Sc2S (space group P6_3mc) / r2SCAN / volume: 21 Å³/atom
SnLa2SrO6 (space group R3) / HSE06 / calculated smallest direct gap: 5.468 eV
CuPd2Nb (space group P4/mmm) / PBEsol (remark: without LO-TO splitting) / top optical phonon: 206 cm-1
calcium peroxide (space group C2/c) / r2SCAN / volume: 13 Å³/atom
zinc-blende aluminum arsenide / PBEsol / volume: 23 Å³/atom; vs observed: volume 22.67 Å³/atom (diffraction)
Rh2Fe2SrBaP4 (space group C222) / SevenNet-0 (machine-learned potential) / volume: 19 Å³/atom
aluminum monoxycarbide (space group P-4m2), biaxial ε_∥ = -2%, (001) plane / r2SCAN / calculated smallest direct gap: 1.525 eV
Zn7HgS6Te2 (space group P3m1), biaxial ε_∥ = +3%, (0001) plane / HSE06 / calculated smallest direct gap: 1.084 eV
Sn2Li2AgCsS4 (space group Cm) / PBEsol / density: 3.598 g/cm³ / mean distance to the nearest neighbour: 2.551 Å / lattice constant a: 15.08 Å / lattice constant b: 3.899 Å / lattice constant c: 11.56 Å / β of the conventional cell: 122.7 °
fcc silver, +0.8% strain applied along the [111] axis / PBEsol / resistivity from phonons at 300 K (in the basal plane): 1.643 μΩ cm / resistivity from phonons at 300 K (along c): 1.673 μΩ cm / electron-phonon coupling constant λ: 0.125 / electrons' mean free path at 300 K: 52.37 nm; vs observed: unstrained Ag (Fm-3m): resistivity 1.63 μΩ cm (bulk), electron–phonon coupling constant 0.13 (recommended thermodynamic lambda); unstrained Ag (cubic, Fm-3m): resistivity 1.59 μΩ cm (293 K)
W2ZnO4 (space group Fd-3m), -1.5% biaxial strain in the (111) plane / r2SCAN+SOC / density of states within about 0.4 eV of the Fermi level: 0.394 states/eV per atom
GaAl6P4As3 (space group R3m), -2% biaxial strain in the (11-20) plane / PBEsol / static permittivity: 11